Cu2InSb (space group P4/mmm); PBE (remark: doubtful); density of states within about 0.2 eV of the Fermi level 0.389 states/eV per atom
GeMn2O7Sr2 (space group P-42_1m); r2SCAN; net moment 0.67 μB/atom
As2CaCd2 (space group P-3m1); PBE (remark: doubtful: the gap is so narrow that the bands may be inverted); mean electron mass 0.03 m_e
In3N8V3 (space group Pm); PBE; shortest distance from N to its first shell of neighbours 1.711 Å; longest distance from N to its first shell of neighbours 2.275 Å
Bi2Te3, 2D sheet; HSE03; theoretical band gap 1.32 eV
cubic BaO3Zr; PBEsol; mean electronic relative permittivity 4.944; vs expt.: electronic permittivity 4
AsGaInN (space group P3m1); PBE; bulk modulus 68 GPa
Fe2P (space group Fm-3m); r2SCAN (remark: doubtful); volume 11.7 Å³/atom; vs expt.: Fe2P (P-62m): volume 10.77 Å³/atom (diffraction)
NNbTa (space group P4/nmm), +1.6% uniaxial strain along [110], other dimensions held; SevenNet-0 (machine-learned potential); energy relative to the unstrained cell 3.821 meV/atom; uniaxial stress, positive in tension 5.635 GPa
alpha-cristobalite O2Si, at 1.5 GPa; PBEsol; hole mass (harmonic mean over directions) 2.012 m_e
Zn2STe (space group R3m); Stillinger-Weber (force field); shear modulus (Hill average) 36.51 GPa; Young's modulus (Hill average) 97.10 GPa; elastic constant C11 175.5 GPa; elastic constant C12 85.79 GPa; elastic constant C13 58.43 GPa; elastic constant C33 123.1 GPa
Au4Ni2Pd3Sb3 (space group P3m1); vdW-DF; net moment 0.08 μB/atom
Cu2Ru4Ta3Ti3 (space group P-3m1), +2.4% biaxial strain in the (0001) plane, other dimensions held; PBE; energy relative to the unstrained cell 24.06 meV/atom; mean in-plane stress, positive in tension 9.905 GPa
MoO6W (space group I4/mmm), at 7.5 GPa; PBEsol; lattice constant a 5.319 Å; lattice constant c 15.06 Å; density 5.861 g/cm³; mean distance to the nearest neighbour 1.867 Å
CCr2NNb2 (space group P4mm); r2SCAN; lattice constant a 3.046 Å; lattice constant c 7.299 Å; density 7.743 g/cm³; mean distance to the nearest neighbour 2.070 Å; shortest distance from N to its first shell of neighbours 2.008 Å; longest distance from N to its first shell of neighbours 2.300 Å
L10 FeNi; PBE+rVV10L; density of states within about 0.2 eV of the Fermi level 0.633 states/eV per atom; mean Fermi velocity 4.659 10⁵ m/s; spin polarisation near the Fermi level -42.22 %; largest spin moment on one atom 2.612 μB; vs expt.: Fe0.5Ni0.5 (alloy, Fm-3m): ordered moment 2.54 μB (single crystal, for Fe, 300 K, disordered, neutron scattering)